DFT results

| crystal | space group | case | theory | remark | result | measured |
|---|---|---|---|---|---|---|
| rocksalt germanium(II) sulfide | Fm-3m, No. 225 | - | DFT-PBEsol | - | density 4.579 g/cm³; mean distance to the nearest neighbour 2.668 Å; lattice constant a 5.335 Å; mean distance from the S site to its 6 nearest neighbours 2.668 Å | GeS (amorphous): density = 3.31 g/cm³ |
| isoferroplatinum (FePt3) | - | - | DFT-PBE | not the ground state | density 17.83 g/cm³; mean distance to the nearest neighbour 2.764 Å; lattice constant a 3.908 Å; mean distance from the Pt site to its 12 nearest neighbours 2.764 Å | density = 18.41 g/cm³ (isoferroplatinum, calculated from X-ray cell), a = 3.88 Å (L1_2) |
| Al2GaP3 | Cmc2_1, No. 36 | ordering with Cmc21 symmetry, 56% of pairs unlike | DFT-PBE | - | density 2.873 g/cm³; mean distance to the nearest neighbour 2.380 Å; lattice constant a 3.887 Å; lattice constant b 20.17 Å; lattice constant c 6.386 Å | - |
| S3MoO12 | R-3, No. 148 | - | DFT-PBE | - | density 3.826 g/cm³; mean distance to the nearest neighbour 1.598 Å; lattice constant a 10.19 Å; lattice constant c 5.566 Å; mean distance from the S site to its 6 nearest neighbours 1.779 Å | - |
| Ga3InN3As | Amm2, No. 38 | - | DFT (r2SCAN) | - | density 6.144 g/cm³; mean distance to the nearest neighbour 2.030 Å; lattice constant a 3.448 Å; lattice constant b 7.017 Å; lattice constant c 9.852 Å; mean distance from the N site to its 4 nearest neighbours 2.070 Å | - |
| In3AlP3As | Aem2 | - | DFT-PBEsol | - | density 4.540 g/cm³; mean distance to the nearest neighbour 2.450 Å; lattice constant a 8.249 Å; lattice constant b 8.229 Å; lattice constant c 11.62 Å | - |
| bismuth oxytelluride | I4/mmm, No. 139 | - | DFT-PBEsol | - | density 9.627 g/cm³; mean distance to the nearest neighbour 2.552 Å; lattice constant a 3.973 Å; lattice constant c 12.62 Å; mean distance from the Te site to its 20 nearest neighbours 3.647 Å | a = 3.98, c = 12.7 Å (tetragonal layered) |
| PtIn2 | Fm-3m | - | DFT-PBEsol | doubtful | density 10.96 g/cm³ | density = 10.94 g/cm³ (damiaoite) |